First-principles data

* fcc Nb: GFN1-xTB (tight binding) V/N 19.2 Å^3/atom; vs observed: Nb (Im-3m): volume = 17.98 Å³/atom (diffraction)
* rhombohedral InBAsSb in R3m, #160: PET-OMAD-S (machine-learned potential) V/N 22.8 Å^3/atom
* trigonal GeSi$_4$C$_4$Sn in P3m1, #156, biaxial ε$_∥$ = +1.6%, (11-20) plane: GFN1-xTB (tight binding) V/N 13.7 Å^3/atom
* trigonal Zn$_2$SSe in P3m1, #156: Stillinger-Weber (force field) V/N 21.4 Å^3/atom
* tetragonal intermetallic WIrCoAl in P4mm, #99: GGA-PBEsol V/N 13.0 Å^3/atom
* cubic ZnSe: PBE+D3(BJ) V/N 22.5 Å^3/atom; vs observed: volume = 22.76 Å³/atom (diffraction)
* monoclinic Na$_2$In$_2$GeS$_6$ in Cc, #9, +0.8% uniaxial deformation along [001]: PET-MAD-S 1.6 (machine-learned potential) V/N 25.7 Å^3/atom; vs observed: unstrained Na2In2GeS6 (Cc): volume = 25.07 Å³/atom (293 K, diffraction)
* orthorhombic terbium iridium silicide (TbIrSi$_2$) in Immm, #71, -3% uniaxial deformation along [100]: PET-OMat-S (machine-learned potential) V/N 17.7 Å^3/atom